1. BaAl₂SnO₆ in R32, #155: rigid-ion Morse (force field) V/N 11 Å³/atom
2. AuScHg2 in Fm-3m: DFT (PBEsol) V/N 18 Å³/atom
3. Cu2CdSnO4 in C2/m, +1.5% biaxial strain in the (001) plane: MACE-MPA-0 (machine-learned potential) V/N 15 Å³/atom
4. Cs₂CuAsBr₆ in P4/mmm, #123, at p = 3 GPa: PET-OMat-S (machine-learned potential) V/N 29 Å³/atom
5. tetragonal perovskite barium metatitanate, +1% [100] uniaxial strain: r2SCAN meta-GGA V/N 13 Å³/atom [experimental value: unstrained BaTiO3 (P4mm): volume = 12.81 Å³/atom (298 K, diffraction)]
6. NiAs-type titanium monosulphide: PET-OMAD-S (machine-learned potential) V/N 14 Å³/atom [experimental value: volume = 15.18 Å³/atom (diffraction)]
7. Hf₂ZrSnSe₈ in I-42m, #121: MACE-MPA-0+D3(BJ) (machine-learned potential) V/N 24 Å³/atom
8. NiAgCu₄Al₂ in R3m, #160: PET-OMat-S (machine-learned potential) V/N 13 Å³/atom
9. SiO2 in P6222: SevenNet-0+D3(BJ) (machine-learned potential) V/N 14 Å³/atom [experimental value: volume = 13.23 Å³/atom (diffraction)]
10. ZrO2 in P42/nmc, at 7.5 GPa: DFT (PBEsol) V/N 11 Å³/atom [experimental value: ZrO2 (P42/nmc) at ambient pressure: volume = 11.16 Å³/atom (diffraction)]
11. rhombohedral elemental antimony in R-3m, #166: DFT (PBEsol) V/N 30 Å³/atom [experimental value: volume = 29.96 Å³/atom (4 K, diffraction)]
12. Ga3AlN4 in Pmm2: CHGNet 0.3.0 (machine-learned potential) V/N 11 Å³/atom
13. Pt₂Ni₂SiGe₃ in Pm, #6: DFT (PBEsol) V/N 14 Å³/atom
14. CdBe₅S₃Te₃ in P3m1, #156: DFT-LDA V/N 19 Å³/atom
15. ScInN2 in R-3m: LAK V/N 12 Å³/atom
16. MnCoP in P-62m, #189, +2.4% (0001) biaxial strain: DFT (PBE) V/N 12 Å³/atom [experimental value: unstrained MnCoP (Pnma): volume = 11.64 Å³/atom (diffraction)]
17. WTiO₄ in I-4m2, #119, at p = 5 GPa: MACE-MPA-0 (machine-learned potential) (remark: doubtful: it relaxed to a cell whose proportions differ from the given one's by over 8%) V/N 12 Å³/atom
18. vanadium-gallium in Cmmm, #65: SevenNet-0 (machine-learned potential) V/N 14 Å³/atom
19. WMoS3Te in P3m1, +1% biaxial strain in the (0001) plane: PET-OMat-S+D3(BJ) (machine-learned potential) V/N 19 Å³/atom
20. Pt₂CuAl₆ in P-3m1, #164: r2SCAN meta-GGA V/N 17 Å³/atom
21. Sc₄MgZnS₈ in F-43m, #216: DFT (PBEsol) V/N 21 Å³/atom
22. rock-salt scandium(III) nitride: DFT-LDA V/N 11 Å³/atom [experimental value: volume = 10.94 Å³/atom (diffraction)]
23. NbMo3Se4Te4 in P3m1: PBE+D3(BJ) V/N 22 Å³/atom
24. rock-salt scandium monosulphide in Fm-3m, #225: PET-OMAD-S (machine-learned potential) V/N 17 Å³/atom [experimental value: volume = 17.23 Å³/atom (diffraction)]
25. LiFeCl₄ in Cmmm, #65: WC (remark: not the ground state) V/N 21 Å³/atom
26. Ag₅CuSn₂ in Pm, #6, +0.5% [001] uniaxial strain: MACE-MPA-0 (machine-learned potential) V/N 19 Å³/atom
27. NiAg₂Al₃ in P4/mmm, #123, -0.75% (001) biaxial strain: DFT (PBE) V/N 15 Å³/atom
28. GeSiO₄ in I4₁md, #109, -0.5% (001) biaxial strain: DFT (PBEsol) V/N 9 Å³/atom
29. LaCrSeO₆ in P-31c, #163: PBE+U V/N 13 Å³/atom
30. MnFe2Ni9 in P-3m1, -0.75% biaxial strain in the (0001) plane: MEAM (force field) V/N 11 Å³/atom
31. PtNi₇Ge₇Si in Cm, #8, +0.8% (001) biaxial strain: r2SCAN meta-GGA V/N 14 Å³/atom
32. AgIn₄AuSn₄ in C2, #5, +1.6% (010) biaxial strain: DFT (PBEsol) V/N 25 Å³/atom